DFT results

discandium carbide in #164 | r2SCAN (remark: With all its spins parallel, the crystal lies 26 meV per spin above this order in r2SCAN, which is far more than in the model. So its spins don't follow the model, and none of these values can be relied on) | average spin moment ms per Sc site including the moments it induces 0.21 μB
PtSbS in #29 | r2SCAN | mean imaginary part of the interband dielectric function from 800 to 2500 nm 17
Th6TcIn2 in P-62m | r2SCAN | hyperbolic window width 0.00 eV | mean imaginary part of the interband dielectric function from 800 to 2500 nm 69
Zr-Pt-Al compound Zr4PtAl in #97 | r2SCAN (remark: metallic, and in good metals electrons carry most of the heat) | B/G 5.70 | longitudinal elastic wave velocity (vl) 4.41 km s⁻¹ | shear sound velocity 1.66 km s⁻¹ | mean sound speed 1.88 km s⁻¹ | T_Debye 205 K | minimum lattice thermal conductivity κ_min 0.57 W/m·K
C28H22CuN8O6 in #2 | r2SCAN+rVV10 | slope of Eg versus pressure -32.3 meV/GPa | calculated hydrostatic deformation potential of the gap (dE_g/dlnV) 0.45 eV | calculated V(∂Eg^dir/∂V) 1.05 eV | bulk modulus (K) 14.0 GPa
Mg-Ir-Ga compound MgIr5Ga4 in #123 | r2SCAN | ΔEf -0.49 eV/atom
TlCuPu2S4 (thallium copper plutonium sulfide) in #63 | r2SCAN | me*[100] 1.7 mₑ | electron effective mass along c 29 mₑ | effective electron mass in the b direction 40 mₑ
Na3MnH8 (sodium manganese hydride) in #121 | HSE06 | calculated direct band gap 3.81 eV | calculated fundamental gap including spin–orbit effects 3.43 eV
ZnCrIrO6 in P42nm | r2SCAN | cell volume per atom 10.2 Å^3/atom
CsAsO3 in #14 | r2SCAN shifted to the HSE06 gap | photon energy hν at the 1 per micron onset of direct absorption 5.92 eV | calculated absorption edge offset above Eg 0.38 eV | photon energy hν at the 10 per micron onset of direct absorption 6.46 eV | direct optical absorption coefficient α at λ = 589 nm 0.00 per μm | photovoltaic efficiency limit of a 0.5 μm film from direct optical transitions 0.0 %
BaPtZn3 in Cmcm | r2SCAN | first-neighbor distance r(Zn–Zn) 2.55 Å | nearest-neighbour Pt–Zn distance 2.57 Å | nearest-neighbour Ba–Pt distance 3.41 Å
CoNiPd2As2 (cobalt nickel palladium arsenide) in #72 | r2SCAN | unsigned quadrupole coupling constant (QCC) of Ni 3.03 MHz | highest-frequency Ni NQR line 1.57 MHz | As-site Vzz -6.32 ×10²¹ V/m² | As-site field-gradient asymmetry parameter 0.33 | unsigned quadrupole coupling constant (QCC) of As 47.5 MHz | highest-frequency As NQR line 24.2 MHz
lithium gadolinium tungstate in #2 | r2SCAN | nearest-neighbour W–O distance 1.75 Å | nearest-neighbour Li–O distance 1.91 Å | nearest-neighbour Gd–O distance 2.35 Å
KAgSc2Br8 (potassium silver scandium bromide) in #10 | r2SCAN+rVV10 | distance to the convex hull 73 meV per atom | cohesive energy (E_coh) 3.67 eV/atom | calculated density 4.05 g/cm³
neodymium disilicate in #14 | r2SCAN | Nd 5d electron count per atom (filled states) 1.1 | occupied Nd 5d band center relative to the valence band maximum -2.84 eV | Si 3p electron count per atom (filled states) 0.9 | occupied Si 3p band center relative to the valence band maximum -4.07 eV | O 2p electron count per atom (filled states) 5.0 | occupied O 2p band center relative to the valence band maximum -2.40 eV
Li2In2SiSe6 in Cc | r2SCAN with spin–orbit coupling | bandgap (r2SCAN, SOC included) 1.94 eV; vs measured: optical gap 2.54 eV (at an unstated temperature)
Fe3Rh4Pt in Pmma | r2SCAN | calculated band gap 0.00 eV
γ-Fe2WO6 | HSE06 | calculated direct band gap 2.89 eV | calculated fundamental gap including spin–orbit effects 2.88 eV
K3LiPu2O6 in C2/m | r2SCAN | mh at 7° to [100] 15 mₑ
Fe(N2H4)(PO4) in #56 | r2SCAN | magnetization M 0.00 Bohr magnetons per atom
C28H40O2 in #2 | r2SCAN+rVV10 | elastic constant C24 -0.9 GPa | elastic constant C25 0.7 GPa | elastic constant C26 8.7 GPa | elastic constant C34 -0.7 GPa | elastic constant C35 -3.5 GPa | elastic constant C36 -2.0 GPa
Ba-Ag-Zn compound BaAg2Zn5 in #71 | r2SCAN | nearest-neighbour Ag–Zn distance 2.53 Å | first-neighbor distance r(Zn–Zn) 2.57 Å | nearest-neighbour Ba–Ag distance 3.41 Å
Hf-In-Al compound Hf4InAl in #12 | r2SCAN | Hf 5d electron count per atom (filled states) 3.1 | mean energy of the filled hafnium 5d states measured from the Fermi level -1.53 eV | In 5s electron count per atom (filled states) 1.0 | mean energy of the filled indium 5s states measured from the Fermi level -6.30 eV | In 5p electron count per atom (filled states) 2.3 | mean energy of the filled indium 5p states measured from the Fermi level -2.75 eV
Y2RhZn in P4/mmm | r2SCAN | mean atoms-in-molecules (AIM) charge on Y 1.56 e | mean atoms-in-molecules (AIM) charge on Rh -1.86 e | mean atoms-in-molecules (AIM) charge on Zn -1.25 e
half-Heusler UNiSn | r2SCAN | largest local spin moment inside an integration sphere 1.94 μB
SrAlOsO6 (strontium aluminum osmium oxide) in #149 | HSE06 | maximum absolute local magnetic moment on Os (atomic-sphere integration) 0.43 μB
La-Mg-Al compound LaMg9Al2 in #141 | r2SCAN | La 5d partial density of states at the Fermi level per eV per La atom 1.72 | La 4f partial density of states at the Fermi level per eV per La atom 0.14 | Al 3p partial density of states at the Fermi level per eV per Al atom 0.44
Rh-Ir compound Rh3Ir5 in #25 | r2SCAN | elastic constant C44 243 GPa | elastic constant C55 244 GPa | elastic constant C66 167 GPa
AgCr2Te4 (silver chromium telluride) in #227 | r2SCAN+rVV10 | mean atoms-in-molecules (AIM) charge on Ag 0.12 e | mean atoms-in-molecules (AIM) charge on Cr 0.98 e | mean atoms-in-molecules (AIM) charge on Te -0.52 e
Y-Ag-Zn compound Y3Ag2Zn9 in #71 | r2SCAN | hyperbolic window width 0.00 eV | mean imaginary part of the interband dielectric function from 800 to 2500 nm 46
Ti2PtN in Cmcm | r2SCAN | ρλ along the worst axis 27.7 ×10⁻¹⁶ Ω m²
TiV2PdN (titanium vanadium palladium nitride) in #123 | r2SCAN | plasma frequency 2.45 eV | RMS Fermi velocity 2.71 ×10⁵ m/s | bulk resistivity × electron mean free path 25.5 ×10⁻¹⁶ Ω m² | min. plasma freq. 1.96 eV | maximum plasma energy ħω_p 3.20 eV | ρλ along the most favorable axis 16.4 ×10⁻¹⁶ Ω m²